compound  space group  theory  volume [Å³ per atom]  experiment
γ-titanium monoaluminide  #123  DFT-PBEsol  15.8  -
LaAgSb2  P4/nmm  r²SCAN+rVV10  26.4  -
antifluorite sodium monoxide  -  DFT-HSE06  13.9  volume 14.25 Å³/atom (diffraction)
AcGeNi2  #62  DFT-r2SCAN  18.3  -
Hg6TeTl2  #15  DFT-r2SCAN  30.7  -
AgCu2GeTe4  #121  r²SCAN+rVV10  27.2  -
Ga2SiTe  #164  r²SCAN+rVV10  25.5  -
BeCdSi2As4  I-4  DFT-HSE06  21.3  -
Ho3NTl  #221  DFT-r2SCAN  21.5  -
Cu2Ga2Se3S  C2  r²SCAN+rVV10  20.7  -
monoclinic disilver dimolybdate  #14  DFT-r2SCAN  13.5  Ag2Mo2O7 (P-1): volume 13.37 Å³/atom (diffraction)
GeSc2Te4  #166  DFT-r2SCAN  30.1  -
InNi2Tm2  #65  DFT-r2SCAN  19.4  -
FeNi4S4  #121  DFT-r2SCAN  15.0  -
C7NS8Y16  #2  DFT-HSE06  18.7  -
Ni7RhSi8  #2  DFT-r2SCAN  12.2  -
FeIn12O28V3  #44  DFT-r2SCAN  11.9  -
AsSSc  #62  r²SCAN+rVV10  18.0  -
Heusler Ni2HfAl  Fm-3m  DFT-PBEsol  13.7  -
As4Se8Si  #216  r²SCAN+rVV10  25.0  -
GaMg2Ru  #225  DFT-r2SCAN  15.7  -
Ba3O9SrTa2  #194  DFT-r2SCAN  16.6  volume 16.34 Å³/atom (diffraction)
Ag2AlLi  #225  r²SCAN+rVV10  15.3  volume 15.74 Å³/atom (diffraction)
Ba3ZnNb2O9  P-3m1  DFT-r2SCAN  13.8  -